Fe2Co4AlGa [P4/nmm], 2/2 SL | r2SCAN | density: 8.125 g/cm³ | mean distance to the nearest neighbour: 2.450 Å | lattice constant a: 4.002 Å | lattice constant c: 11.33 Å | mean distance from Ga to its 8 nearest neighbours: 2.454 Å | mean distance from Al to its 8 nearest neighbours: 2.449 Å
K2BiSbS2Te2 [Pm], 3 + 3 superlattice | r2SCAN (remark: doubtful: it includes the strain energy of another functional's geometry) | energy of formation: -0.75 eV per atom
Y2ScGaC [P4/mmm] | r2SCAN | density of states within about 0.4 eV of the Fermi level: 0.274 states/eV per atom
Hf4ZnSn [P4/mmm], 1/1 SL | SCAN | calculated band gap: 0.00 eV
HfTiCr4 [F-43m], 1 + 1 superlattice | HISS | transverse speed of sound in a polycrystal: 2.554 km/s | elastic Debye temperature: 360.1 K
NiSiGe [P4/nmm], 1/1 SL | r2SCAN | density of states within about 0.4 eV of the Fermi level: 0.297 states/eV per atom
CsAuSeS [P2/m], 4/4 SL | PBEsol | hole mass (harmonic mean over directions): 1.101 m_e
TaNbSe2S2 [Pm], 2/2 SL | HSE06+D3(BJ) (remark: doubtful: this method may have relaxed the cell to another structure than the given one) | density of states within about 0.4 eV of the Fermi level: 0.380 states/eV per atom
NaSrHgBi [F-43m] | HSE06 | lattice constant a: 7.920 Å | density: 6.956 g/cm³ | mean distance to the nearest neighbour: 3.429 Å | mean distance from Hg to its 8 nearest neighbours: 3.429 Å
TlRbLi2TeSe [Pm], 2/2 SL | MACE-MPA-0 (machine-learned potential) | bulk modulus: 18 GPa
CeCuSi [P63/mmc] | optB88-vdW | net moment: 0.32 μB per atom [experimental value: net moment 0.4 μB/atom (roughly, extrapolated to zero field, at 4.2 K, by high-field magnetisation, on a powder)]
Cs2BiSbS4 [P3m1], 3/3 SL | r2SCAN | energy of formation: -0.83 eV per atom
CoCu3 [I4/mmm] | EAM (force field) | volume: 11.6 Å³ per atom
LaTaO4 [P2/c] | r2SCAN | calculated band gap: 4.40 eV
AgPtCu2 [P2/m], 3/3 SL | r2SCAN | density of states within about 0.4 eV of the Fermi level: 0.330 states/eV per atom
SrMgPF [P4/nmm] | mBJ | onset of strong absorption (10 per μm): 3.980 eV | reflectance at 589 nm: 16.43 % | refractive index at 589 nm: 2.363 | extinction coefficient at 589 nm: 0.000 | refractive index at 193 nm: 1.279 | extinction coefficient at 193 nm: 2.400